Simulation summary

ordered Mg$_{0.75}$Cd$_{0.25}$ (Pm$\bar{3}$m) was studied in DFT-PBEsol, where its bulk modulus equals 43 GPa.
body-centered cubic Li was studied in AM05, where its bulk modulus equals 12 GPa. Experiment gives it a bulk modulus of 13.3 GPa (single crystal, from single-crystal elastic constants).
Within MACE-MPA-0 (machine-learned potential), CdSn$_{2}$O$_{5}$ (Cmcm) is found to have a bulk modulus of 130 GPa.
GaSb was studied in DFT-PBE, where its bulk modulus equals 45 GPa. In the lab, it shows a bulk modulus of 56.1 GPa (4-coordinated).
CdHfO$_{3}$ (R3c) was studied in SevenNet-0+D3(BJ) (machine-learned potential), where its bulk modulus equals 170 GPa.
simple cubic Bi was studied in r2SCAN+D4, where its bulk modulus equals 53 GPa. When Bi (R-3m) is measured, the bulk modulus is 32 GPa (298 K).
CdZn$_{3}$SeTe$_{3}$ (Pmm2) was studied in DFT-PBEsol, where its bulk modulus equals 51 GPa.
Within PET-OMat-S (machine-learned potential), Fe$_{2}$MnPd$_{3}$Ni$_{2}$ (Amm2) (remark: not the ground state) is found to have a bulk modulus of 157 GPa.
ordered InSe$_{0.75}$S$_{0.25}$ (P3m1) was studied in PET-MAD-S 1.6+D3(BJ) (machine-learned potential), where its bulk modulus equals 30 GPa.
Pd$_{3}$Ni$_{5}$Ge$_{2}$Si$_{2}$ (P3m1) was studied in PET-OMat-S (machine-learned potential), where its bulk modulus equals 128 GPa.
Ti$_{2}$W$_{2}$CN (I$\bar{4}$m2) was studied in PET-OMat-S (machine-learned potential), where its bulk modulus equals 203 GPa.
In$_{2}$BPSb$_{2}$ (P3m1) was studied in DFT-PBE, where its bulk modulus equals 53 GPa.
InGa$_{2}$AlSb$_{4}$ (R3m) was studied in DFT (LDA), where its bulk modulus equals 52 GPa.
GaAlAsSb (P3m1) was studied in DFT-PBEsol, where its bulk modulus equals 61 GPa.
Within DFT (r2SCAN), ε-CoSi is found to have a bulk modulus of 246 GPa. Measurements on it find a bulk modulus of 207 GPa.
Within MACE-MPA-0 (machine-learned potential), CsPbIClBr (Pmmm) is found to have a bulk modulus of 19 GPa.
MgGa$_{2}$GeN$_{4}$ (I$\bar{4}$) was studied in PET-MAD-S 1.6 (machine-learned potential), where its bulk modulus equals 175 GPa.
Within DFT (LDA), SnBi (Fm$\bar{3}$m) is found to have a bulk modulus of 58 GPa.
Within MACE-MPA-0 (machine-learned potential), InBe$_{4}$Au$_{3}$ (R3) is found to have a bulk modulus of 135 GPa.
Within PET-OMAD-S (machine-learned potential), ordered Cd$_{0.5}$Zn$_{0.5}$Se (P3m1) is found to have a bulk modulus of 55 GPa.
HfZr$_{6}$RuN$_{8}$ (P2/m) was studied in PET-OMat-S (machine-learned potential), where its bulk modulus equals 240 GPa.
LiCuIBr (R3m) was studied in DFT-PBE, where its bulk modulus equals 26 GPa.
Cs$_{2}$SnGeI$_{6}$ (P4/m) was studied in SevenNet-l3i5 (machine-learned potential), where its bulk modulus equals 13 GPa.
Within rigid-ion Morse (force field), MgGeO$_{3}$ (Cm) is found to have a bulk modulus of 138 GPa. Experimentally, MgGeO3 (ilmenite, R-3) has a bulk modulus of 195 GPa (diamond-anvil powder XRD).
Cu3Au-type Pt$_{3}$Pb was studied in DFT-PBEsol, where its bulk modulus equals 207 GPa.
In$_{3}$AlGa$_{2}$S$_{3}$Se$_{3}$ (Cm) was studied in PET-MAD-S 1.6+D3(BJ) (machine-learned potential), where its bulk modulus equals 33 GPa.
ordered Sn$_{0.5}$Si$_{0.5}$O$_{2}$ (Cmmm) was studied in CHGNet 0.3.0 (machine-learned potential), where its bulk modulus equals 213 GPa.
simple cubic Sn (at 1 GPa) was studied in PET-OMAD-S (machine-learned potential), where its bulk modulus equals 50 GPa. When Sn (I41/amd) at ambient pressure is measured, the bulk modulus is 58.2 GPa (cast).
Mg$_{4}$TiSnO$_{8}$ (P2/m) was studied in DFT-PBEsol, where its bulk modulus equals 146 GPa.
ordered SnSe$_{0.5}$Te$_{0.5}$ (P4/mmm) (at 1.5 GPa) was studied in DFT (r2SCAN), where its bulk modulus equals 54 GPa.
CrNbCN (R3m) was studied in PET-OMat-S (machine-learned potential), where its bulk modulus equals 256 GPa.
In3Al2As3P2 (R3m) was studied in PET-OMat-S (machine-learned potential), where its bulk modulus equals 58 GPa.